MoReS4 (Pm) was studied in DFT (LDA), where its D(E) averaged from about 0.2 eV below to about 0.2 eV above EF equals 0.428 states/eV per atom.
Sn2NiCu5 (Pm, No. 6) (+1.6% axial strain along [001] at fixed cross-section) was studied in DFT (PBEsol), where its D(E) averaged from about 0.2 eV below to about 0.2 eV above EF equals 0.353 states/eV per atom, its ΔE vs. the undeformed cell equals 1.893 meV atom⁻¹ and its σ_uniaxial (tensile > 0) equals 2.947 GPa.
AuCuSn2 (P-3m1) (+3.6% uniaxial strain along [0001], other dimensions held) was studied in AM05+SOC, where its D(E) averaged from about 0.2 eV below to about 0.2 eV above EF equals 0.336 states/eV per atom and its Fermi-surface average of vF equals 10.97 10⁵ m/s.
NiPtCoSi6 (P3m1, No. 156) was studied in DFT (LDA), where its D(E) averaged from about 0.2 eV below to about 0.2 eV above EF equals 0.193 states/eV per atom.
Pt7Cu (Fm-3m, No. 225) (-1% strain applied along the [110] axis) was studied in DFT (PBE), where its D(E) averaged from about 0.2 eV below to about 0.2 eV above EF equals 1.163 states/eV per atom.
ordered PtNiSi0.5Ge1.5 (Pm, No. 6) was studied in DFT (r2SCAN), where its D(E) averaged from about 0.2 eV below to about 0.2 eV above EF equals 0.290 states/eV per atom.
MoReS2Se2 (P-6m2) (+1.5% biaxial strain in the (0001) plane) was studied in DFT (LDA), where its D(E) averaged from about 0.2 eV below to about 0.2 eV above EF equals 0.598 states/eV per atom.
In2Mn3Re3C2 (P-4m2, No. 115) ((001) in-plane biaxial strain of -3%) was studied in DFT (PBEsol) (remark: not the ground state), where its D(E) averaged from about 0.2 eV below to about 0.2 eV above EF equals 0.813 states/eV per atom, its spin polarisation near the Fermi level equals -3.57 %, its max. atomic spin moment ms equals 1.730 μ_B, its ΔE vs. the undeformed cell equals 41.52 meV atom⁻¹ and its mean in-plane stress σ∥ (positive = tensile) equals -17.76 GPa.
ZnSn2Se3 (I4/mmm, No. 139) was studied in DFT (PBE) (remark: doubtful), where its D(E) averaged from about 0.2 eV below to about 0.2 eV above EF equals 0.091 states/eV per atom.
CrB-type tungsten monoboride (+1.5% axial strain along [001] at fixed cross-section) was studied in DFT (PBE), where its D(E) averaged from about 0.2 eV below to about 0.2 eV above EF equals 0.408 states/eV per atom, its Fermi-surface average of vF equals 6.500 10⁵ m/s, its ΔE vs. the undeformed cell equals 3.744 meV atom⁻¹ and its σ_uniaxial (tensile > 0) equals 7.811 GPa.
W3GeSi5 (Cm, No. 8) (+3% axial strain along [010] at fixed cross-section) was studied in DFT (PBEsol) (remark: doubtful), where its D(E) averaged from about 0.2 eV below to about 0.2 eV above EF equals 0.106 states/eV per atom.
ZrWSe4 (P3m1, No. 156) was studied in GFN1-xTB (tight binding) (remark: doubtful: it relaxed to a cell whose proportions differ from the given one's by over 8%), where its D(E) averaged from about 0.2 eV below to about 0.2 eV above EF equals 0.462 states/eV per atom.
Within DFT (LDA), NiSi2 (Fm-3m) (-1.5% uniaxial strain along [001]) is found to have a D(E) averaged from about 0.2 eV below to about 0.2 eV above EF of 0.291 states/eV per atom and a Fermi-surface average of vF of 6.739 10⁵ m/s.
Within r2SCAN+SOC, PdPtSi (P-62m, No. 189) ((0001) in-plane biaxial strain of -0.5%) is found to have a D(E) averaged from about 0.2 eV below to about 0.2 eV above EF of 0.176 states/eV per atom, a ΔE vs. the undeformed cell of 0.535 meV atom⁻¹ and a mean in-plane stress σ∥ (positive = tensile) of -1.248 GPa.
Within DFT (PBEsol), HfTiC2 (P4/mmm) is found to have a D(E) averaged from about 0.2 eV below to about 0.2 eV above EF of 0.152 states/eV per atom and a Fermi-surface average of vF of 5.282 10⁵ m/s.
Co4HfZrSi4 (C2/m) was studied in rSCAN, where its D(E) averaged from about 0.2 eV below to about 0.2 eV above EF equals 0.456 states/eV per atom.
InCuO3 (R3m, No. 160) (-0.8% strain applied along the [0001] axis) was studied in DFT (PBEsol), where its D(E) averaged from about 0.2 eV below to about 0.2 eV above EF equals 0.369 states/eV per atom, its ΔE vs. the undeformed cell equals 0.322 meV atom⁻¹ and its σ_uniaxial (tensile > 0) equals -1.284 GPa.
Rh (Fm-3m) was studied in DFT (PBE), where its D(E) averaged from about 0.2 eV below to about 0.2 eV above EF equals 1.400 states/eV per atom, its Fermi-surface average of vF equals 5.797 10⁵ m/s, its arithmetic mean of the Voigt and Reuss shear moduli equals 151.1 GPa, its Hill-averaged Young's modulus equals 378.2 GPa, its elastic stiffness coefficient c11 equals 406.6 GPa and its elastic stiffness coefficient c12 equals 177.3 GPa. As measured, it has a shear modulus of 153 GPa, a Young's modulus of 378.54 GPa, a C11 of 412.6 GPa (single crystal, 300 K) and a C12 of 193.5 GPa (single crystal, 300 K).
Within DFT (PBEsol), ordered ZnSe0.75S0.25 (Pm-3m, No. 221) is found to have a D(E) averaged from about 0.2 eV below to about 0.2 eV above EF of 0.261 states/eV per atom.
CuNiSi4 (P4/mmm, No. 123) (at 6 GPa) was studied in revPBE (remark: doubtful), where its D(E) averaged from about 0.2 eV below to about 0.2 eV above EF equals 0.342 states/eV per atom.
WNbS4 (Cm, No. 8) (-4.5% strain applied along the [010] axis) was studied in r2SCAN+D3(BJ), where its D(E) averaged from about 0.2 eV below to about 0.2 eV above EF equals 0.456 states/eV per atom, its ΔE vs. the undeformed cell equals 27.90 meV atom⁻¹ and its σ_uniaxial (tensile > 0) equals -10.92 GPa.
Ni2PtPd (Pmmm) was studied in RPBE, where its D(E) averaged from about 0.2 eV below to about 0.2 eV above EF equals 1.456 states/eV per atom, its Fermi-surface average of vF equals 2.605 10⁵ m/s, its spin polarisation near the Fermi level equals -64.20 % and its max. atomic spin moment ms equals 0.790 μ_B.
SbNbTe4 (P-6m2, No. 187) (at 1 GPa) was studied in PBE+D3(BJ), where its D(E) averaged from about 0.2 eV below to about 0.2 eV above EF equals 0.866 states/eV per atom.
Within DFT (PBEsol), Pb2Os3La (P6/mmm, No. 191) (at 3 GPa) is found to have a D(E) averaged from about 0.2 eV below to about 0.2 eV above EF of 1.268 states/eV per atom.